* cesium silver selenide (CsAgSe$_4$) [P2$_1$2$_1$2$_1$, orthorhombic], (001) facet, 13.9-Å-thick slab: HSE06 hybrid DFT ionization energy 4.47 eV
* SrPb2F6 [Immm], (100) surface, 8.3 Å film: r2SCAN+rVV10 ionization energy 6.48 eV
* ordered Cd$_{0.5}$Zn$_{0.5}$O [Cmc2$_1$, orthorhombic], (110) facet, 9.1-Å-thick slab: BEEF-vdW (remark: doubtful: the cells may differ in a second way, such as a distortion that only some of them made, so their differences needn't come from the stated change) ionization energy 5.79 eV
* GeS [R3m, rhombohedral], (11-20) facet, 7.5-Å-thick slab: HSE06@PBE ionization energy 5.18 eV [expt.: GeS (orthorhombic layered, Pnma): ionisation energy = 5.74 eV (XPS)]
* hexagonal K$_3$Bi [P6$_3$/mmc, hexagonal], (0001) facet, 21.7-Å-thick slab: HISS+SOC ionization energy 2.27 eV
* Al2GeS [I-42d], (110) surface, 9.9 Å film: EV93 ionization energy 4.71 eV
* barium palladium oxide (BaPdO$_3$) [C2/m, monoclinic], (100) facet, 9.7-Å-thick slab: r2SCAN meta-GGA ionization energy 3.98 eV
* ordered PdSe$_{0.5}$S$_{1.5}$ [Pc, monoclinic], atomically thin sheet, 2-layer: r2SCAN meta-GGA ionization energy 5.17 eV
* indium lead fluoride (In$_2$PbF$_4$), atomically thin sheet: r2SCAN meta-GGA ionization energy 5.53 eV
* γ-H4NBr [P4/nmm], sheet, 2 layers: DFT-LDA ionization energy 7.32 eV
* BaSiF6 [R-3m], (11-20) surface, 14.4 Å film: rMS-RPBEl ionization energy 8.67 eV
* strontium telluride (SrTe$_2$) [I4/mcm, tetragonal], (100) facet, 13.8-Å-thick slab: PBEsol+D3 ionization energy 4.62 eV
* magnesium manganese chloride (Mg$_2$MnCl$_6$) [C2/m, monoclinic], atomically thin sheet, 1L: HISS ionization energy 8.54 eV
* Cd$_6$SSe$_4$Te [C2, monoclinic], (100) facet, 6.5-Å-thick slab: DFT-LDA ionization energy 5.70 eV
* sodium lithium antimonide (NaLi$_2$Sb) [Fm-3m, cubic], (110) facet, 7.2-Å-thick slab: DFT (PBEsol) ionization energy 3.86 eV
* rhodium tin telluride (RhSnTe) [P2$_1$/c, monoclinic], (110) facet, 8.8-Å-thick slab: DFT (PBEsol) ionization energy 4.62 eV
* Cs$_2$MoOF$_5$, slab cut parallel to the (100) plane, approximately 10 Å thick, {110} in cubic notation: HSE12 ionization energy 6.59 eV
* manganese rhodium chloride (MnRhCl$_6$) [C2, monoclinic], atomically thin sheet, 1L: HSE06 hybrid DFT ionization energy 7.72 eV
* In2TeSe [P63mc], sheet, 2 layers: r2SCAN meta-GGA (remark: doubtful) ionization energy 5.86 eV
* BiSBr [P2$_1$/m, monoclinic], atomically thin sheet, 3-layer: HISS ionization energy 7.29 eV
* SrSeO4 [P21/c], (001) surface, 3.5 Å film: DFT (PBEsol) ionization energy 7.17 eV
* ordered PtSe$_{1.5}$Te$_{0.5}$ [P2$_1$/m, monoclinic], atomically thin sheet, 1L: DFT-LDA ionization energy 5.41 eV
* Ca$_2$CuFeO$_3$S, slab cut parallel to the (100) plane, thickness ≈ 8 Å, Al substituted for the outermost Fe: r2SCAN meta-GGA (remark: doubtful) ionization energy 3.75 eV
* Na2TlNbO4 [I-42m], (100) surface, 11.8 Å film: HSE06 hybrid DFT ionization energy 6.90 eV